DFT results

crystal  symmetry  system  functional  remark  theoretical smallest valence-to-conduction band gap at the same k-point [eV]  expt.
Al3Ga2Sc2N7  Cm  biaxially strained by -3.6% in the (001) plane  DFT-HSE06  -  3.723  -
Li5Cl4Br  Immm  +2.4% biaxial strain in the (010) plane  HSE06@PBE  -  6.725  -
ZnCd2F6  Immm  P = 12 GPa  DFT (LDA)  -  3.364  -
Al3InP4  R3m  biaxially strained by +1.5% in the (10-10) plane  GW (G0W0 from PBE)  -  2.376  -
MgAgHBr2  P2/m  in the unit cell of NaMgHBr2  PBEsol0  -  3.982  -
HfSn3O8  P-4m2  -  GW (G0W0 from PBE)  -  2.603  -
K2Te3  Pnma  -  PBE+D3(BJ)  doubtful: the k-points may have missed a band edge, or a crossing of bands  0.814  -
α-GeTe  -  -  HSE06@PBE  -  1.064  -
AlAs  -  in the unit cell of AlP  HSE06+SOC  -  3.571  unstrained AlAs (F-43m): smallest direct gap 2.9 eV (300 K)
BaSrHf2O6  P4/mmm  -0.8% biaxial strain in the (110) plane  PBE0@PBE  -  6.385  -
Ga3AsP2O12  C2  biaxially strained by +1.6% in the (100) plane  HSE06@PBE  -  6.024  -
Ru4GeSi3  P2_1  in the unit cell of Co4GeSi3  DFT-HSE06  -  0.662  -
PbSe  Cmcm  -  DFT-HSE06  -  1.294  PbSe (rocksalt, Fm-3m): smallest direct gap 0.29 eV (300 K)
Ni2In-type Rb2S  -  -  GW (G0W0 from PBE)  -  3.785  -
ZrHfSr2O6  Pmm2  in the unit cell of Sr2HfTiO6  DFT-PBE  -  3.970  -
NbTaK2O6  P4/mmm  biaxially strained by +2% in the (001) plane  GW (G0W0 from PBE)  -  2.953  -
PbSnI6  R3  -  GW (G0W0 from PBE)  -  1.757  -
NaCdSb  Pnma  -  DFT-r2SCAN  -  0.431  -
YAl3N4  Pm-3m  -  GW (G0W0 from PBE)  -  2.567  -
tetragonal TiBaO3  P4mm  under biaxial strain of +2% in the (001) plane, other dimensions fixed  DFT-PBEsol  -  2.119  unstrained TiBaO3 (tetragonal, P4mm): smallest direct gap 3.05 eV (single crystal, 298 K, from k^2 extrapolation, optical absorption edge)
AgBiPCl  Pmn21  -  PBE+D3(BJ)  -  0.702  -
BaSnHf2O6  P4/mmm  -  DFT-r2SCAN  -  3.335  -
GaAl2Sb3  P3m1  -  PBE+D3  -  0.483  -
As3N5  Imm2  in the unit cell of P3N5  DFT (LDA)  -  1.817  -
chalcopyrite MgSiN2  -  under uniaxial strain of +1% in the [001] direction, other dimensions fixed  HSE06@PBE  -  4.991  MgSiN2 (Pna21): smallest direct gap 6.35 eV (film, optical transmittance)
alpha-quartz SiO2  P3_221  biaxially strained by -0.5% in the (0001) plane  HSE06@PBE  -  7.856  unstrained SiO2 (P42/mnm): optical gap 8.75 eV (single crystal, 290 K, optical absorption threshold)
PbAg2GeTe4  Ama2  under biaxial strain of -2.4% in the (001) plane, other dimensions fixed  DFT-PBEsol  doubtful: the gap is so narrow that the bands may be crossed or inverted  0.257  -
Y2Se3  Pnma  under biaxial strain of +2% in the (001) plane, other dimensions fixed  HSE06@PBE  -  1.287  -
ZnHgS2  R3m  P = 2 GPa  DFT (LDA)  -  0.416  -
W4Se7Te  Pm  biaxially strained by +1.6% in the (001) plane  rev-vdW-DF2  -  1.084  -
La2S2Te  I4/mmm  P = 2 GPa  GW (G0W0 from PBE)  -  1.716  -
InGaN2  P3m1  +0.5% biaxial strain in the (10-10) plane  DFT-r2SCAN  -  0.480  In0.5Ga0.5N (alloy, wurtzite, P63mc): band gap 1.75 eV (film, 295 K, optical absorption)